First-principles data

Q: What does DFT (r2SCAN) give for AlScCO in #186?
A: The a-axis lattice constant is 3.244 Å, the cell parameter along the c axis is 10.18 Å, the D_calc is 3.578 g/cc and the ⟨d_NN⟩ is 1.949 Å.

Task: estimate the rVV10 result for Hf2TiSe6 in C2/m.
Answer: cell volume per atom 25 A^3/atom

Task: estimate the revTPSS result for Pd2Pt in #139.
Answer: average DOS within approximately ±0.2 eV of the Fermi level 2.071 states/eV per atom and Fermi-surface average of v_F 2.858 10⁵ m/s

Task: estimate the DFT (r2SCAN) result for Si in #63.
Answer: D_calc 3.115 g/cc, ⟨d_NN⟩ 2.538 Å, a-axis lattice constant 2.647 Å, b-axis length 6.586 Å, cell parameter along the c axis 3.435 Å and mean bond length between the Si site and its 8 nearest neighbours 2.593 Å
When Si (amorphous) is measured, the density is 2.3 g/cm³ (298 K).

Q: What does PBEsol on HSE06 bands with spin–orbit coupling give for GaSb (shear strain of +1.5% between the [110] and [001] directions)?
A: The mean mobility of electrons over crystal directions at 300 K is 45320 cm2/V·s and the isotropically averaged hole mobility (T = 300 K) is 1682 cm2/V·s.
Experiment gives unstrained GaSb (ZnS type, F-43m) an electron mobility of 4000 cm²/(V s). Experiment gives unstrained GaSb (zinc blende, F-43m) a hole mobility of 0.085 m²/(V s) (298 K).

Q: What does DFT (PBEsol) give for Cu6ScY in #123 (in the unit cell of YScZn6)?
A: The average DOS within approximately ±0.2 eV of the Fermi level is 0.630 states/eV per atom.

Task: estimate the DFT (r2SCAN) result for RhIrSr2N2 in #47.
Answer: ΔE_f -0.7 eV atom⁻¹

Q: What does DFT (PBEsol) give for CuLa2LiO2S2 in #115 ((100)-plane biaxial strain: -1.6%)?
A: The strain energy per atom is 4.549 meV/atom and the average in-plane stress (σ_xx + σ_yy)/2 (tensile > 0) is -2.828 GPa.

Q: What does vdW-DF-cx give for rhombohedral perovskite AlLaO3 ((0001)-plane biaxial strain: -4.5%)?
A: The cell volume per atom is 10 A^3/atom.
In the lab, unstrained AlLaO3 (R-3c) shows a volume of 10.85 Å³/atom (diffraction).

Q: What does r2SCAN-L give for Zr3S4Te2 in #164 ((0001)-plane biaxial strain: +1%)?
A: The average DOS within approximately ±0.2 eV of the Fermi level is 0.188 states/eV per atom.

Q: What does DFT-LDA give for ScPdAg in I4mm?
A: The cell volume per atom is 17 A^3/atom.

Q: What does r2SCAN+D3(BJ)-ATM give for VCsOBrCl3 in #1 (remark: doubtful: it includes the strain energy of another functional's geometry)?
A: The ΔE_f is -1.8 eV atom⁻¹.

Q: What does DFT (r2SCAN) give for Mo?
A: The average DOS within approximately ±0.2 eV of the Fermi level is 0.568 states/eV per atom, the Fermi-surface average of v_F is 8.395 10⁵ m/s, the direction-averaged Drude plasma frequency is 8.705 eV and the ρ_0λ averaged over transport directions is 6.195 10⁻¹⁶ Ω m².
Experiment gives it a plasma energy of 5.78 eV (from infrared Drude fit, optical). Experiment gives Mo (Im-3m) a product of resistivity and mean free path of 6.2 10⁻¹⁶ Ω m² (film, 295 K, by Fuchs' model, Fuchs-Sondheimer fit of resistivity against thickness).

Task: estimate the DFT (r2SCAN) result for ordered Ba0.8Ca0.2O in #87.
Answer: cell volume per atom 20 A^3/atom

Task: estimate the DFT (r2SCAN) result for PtAg in #129 ((4,4) superlattice).
Answer: e-ph resistivity at 300 K (I ∥ ab) 9.977 micro-ohm cm, 300 K lattice-scattering resistivity along c 19.97 micro-ohm cm, electron-phonon coupling constant λ 0.495 and conduction-electron mean free path at 300 K 12.31 nm

Q: What does hybrid DFT (HSE06) give for AlNaPH in #186?
A: The ΔE_f is -0.5 eV atom⁻¹.

Task: estimate the DFT (PBEsol) result for Hf2LiN3 in #164.
Answer: cell volume per atom 11 A^3/atom

Task: estimate the DFT (PBEsol) result for AgBC4PN3 in #160.
Answer: direction-averaged optical dielectric constant 2.918, directionally averaged long-wavelength refractive index 1.708 and optical birefringence (extraordinary minus ordinary) 0.238

Task: estimate the HISS result for R-Nb2O5 (uniaxially strained by -2% along [001]).
Answer: lowest optical phonon frequency at Γ (imaginary shown as negative) 124.0 cm-1

Q: What does DFT (PBEsol) give for HfIn2Cl2Br4 in #12 (remark: doubtful)?
A: The electron band mass is 1.26 m0.

Q: What does DFT (r2SCAN) give for Tl2H2IBr3 in #42?
A: The nearest-neighbor distance averaged over I atoms is 2.051 Å.

Q: What does PET-MAD-S 1.6 (machine-learned potential) give for CdPb2S3 in #63?
A: The cell volume per atom is 25 A^3/atom.

Task: estimate the DFT (PBEsol) result for Al2CuPS2 in #119 (remark: doubtful).
Answer: direction-averaged optical dielectric constant 7.346, isotropic average of the lattice thermal conductivity tensor at 300 K 10.05 W/mK, lattice thermal conductivity perpendicular to the c axis at 300 K 12.03 W/mK, c-axis lattice thermal conductivity at 300 K 6.089 W/mK, mean phonon thermal conductivity κ_ph at 300 K, excluding phonon-isotope scattering 10.10 W/mK and directionally averaged long-wavelength refractive index 2.710

Task: estimate the hybrid DFT (HSE06) result for GaLuRb2Br3Cl3 in #1.
Answer: theoretical E_g 4.6 eV